With PET-MAD-S 1.6 (machine-learned potential), we obtain for the neutral point defect Vac_Sb in rhombohedral Tl₃SbS₃ (space group #160) (28-atom cell, from the pure elements) a defect formation energy of 3.21 eV.

With GGA-PBEsol, we obtain for Ga substituting for Zn (site 1 of 2) in MgZn2O3 (space group P3m1) (1 in 8) a substitution energy of -0.14 eV.

With r²SCAN+rVV10, we obtain for the neutral point defect Vac_B (next to 4 N) in trigonal B₃N₂P (space group #156) (24-atom cell, from the pure elements) (remark: doubtful: it includes the strain energy of another functional's geometry) a defect formation energy of 3.18 eV.

With SevenNet-l3i5 (machine-learned potential), we obtain for the neutral point defect Vac_Ni in hexagonal PdNi (space group #187) (36-atom cell, Ni-rich) a defect formation energy of 0.88 eV.

With r²SCAN+D4, we obtain for the cubic CaF₂(111) surface (space group #225) (9.4 Å film) an electron affinity of 0.91 eV.

With GGA-PBEsol, we obtain for a nanosheet of Sb₃In₂GaSe₆Te₃ a mean distance to the nearest neighbour of 2.774 Å, a height between the outermost atoms of 6.640 Å, a lattice constant a of 6.931 Å, a mean distance from Ga to its 6 nearest neighbours of 2.697 Å and a mean distance from In to its 6 nearest neighbours of 2.800 Å.

Calculations on orthorhombic VWSi₄ (space group #65) with r²SCAN+rVV10 (remark: doubtful: it includes the strain energy of another functional's geometry) yield an energy of formation of -0.38 eV per atom.

Calculations on the neutral point defect Zr_Ti in rhombohedral ordered Zr₀.₅Ti₀.₅N (space group #166) (28-atom cell, from the pure elements) with PET-OMat-S (machine-learned potential) yield a defect formation energy of -0.01 eV.

Calculations on the point defect Ag_Au in β-Ti₃Au (space group #223) (1 in 8) with r²SCAN yield a lattice constant a of 5.093 Å, a mean distance from the doped site to its 12 nearest neighbours of 2.861 Å and a change in volume per atom of 0.234 %.

With GGA-PBEsol, we obtain for the tetragonal WMoN(110) surface (space group #109) (7.5 Å film) a mean distance to the nearest neighbour of 2.013 Å, a distance between the film's outermost nuclei of 6.372 Å and a shortest distance between two atoms of 1.902 Å.

Calculations on a nanosheet of monoclinic Pb₂SnO₃ (space group #11) (2 layers) with DFT-LDA yield a cleavage energy of 0.44 J/m².

With AM05, we obtain for the neutral point defect Vac_C in Nb₂CAs MAX phase (space group #194) (32-atom cell, from the pure elements) (remark: doubtful: it includes the strain energy of another functional's geometry) a defect formation energy of 1.86 eV.

Calculations on the neutral point defect Vac_In (next to 3 As and 1 P) in rhombohedral In₂Ga₂PAs₃ (space group #160) (32-atom cell) with PBE+D3 yield a net spin moment of the cell of 0.953 μB and a largest spin moment on one atom of 0.604 μB.

Calculations on the neutral point defect Ca_Ba in cubic ordered Ba₀.₇₅Ca₀.₂₅H₂ (space group #221) (48-atom cell, from the pure elements) with GGA-PBE yield a defect formation energy of 0.07 eV.

Calculations on the point defect As_Si (site 6 of 6) in trigonal CSi₃ (space group #156) (1 in 24) with SCAN yield a density of states within about 0.4 eV of the Fermi level of 0.164 states/eV per atom.

Calculations on the (111) face of awaruite (Ni₃Fe) (4.1 Å film) with vdW-DF-cx (remark: doubtful: it includes the strain energy of another functional's geometry) yield a surface energy of 2.76 J/m².

With DFT-LDA, we obtain for the (001) surface of tetragonal WSi2 (space group I4/mmm) (11.7 Å film) a work function of 4.70 eV. In the lab, WSi2 (I4/mmm) shows a work function of 4.62 eV.

Calculations on a nanosheet of 3R-TaS₂ (space group #160) (2 layers) with PBE+rVV10L yield a cleavage energy of 0.32 J/m².

Calculations on the neutral point defect Cᵢ in orthorhombic Y₂Ni₈GaAl (space group #65) (36-atom cell) with GGA-PBEsol yield a largest shift of a host atom of 0.490 Å.

Calculations on the wurtzite InP(101̄0) surface (space group #186) (7.2 Å film) with PET-OMAD-S (machine-learned potential) yield a surface energy of 0.60 J/m². When InP (F-43m) is measured, the surface energy is 0.86 J/m² ((110) face, fracture surface energy).

With GGA-PBEsol, we obtain for monoclinic ordered PtS₀.₅Te₀.₅ (space group #11) a shortest distance between two atoms of 2.304 Å.

Calculations on the monoclinic Cd₂P₃I(001) surface (space group #15) (14.7 Å film) with SCAN yield a computed band gap of 0.00 eV. Experimentally, bulk Cd2P3I (C2/c) has a band gap of 1.74 eV (powder).

Calculations on the tetragonal WGe₂(001) surface (space group #139) (8.3 Å film) with rVV10 (remark: doubtful: it includes the strain energy of another functional's geometry) yield a surface energy of 1.44 J/m².

Calculations on the Pt2Mo-type VNi₂(001) surface (15.0 Å film) with DFT-LDA yield a density of states within about 0.2 eV of the Fermi level of 1.033 states/eV per atom.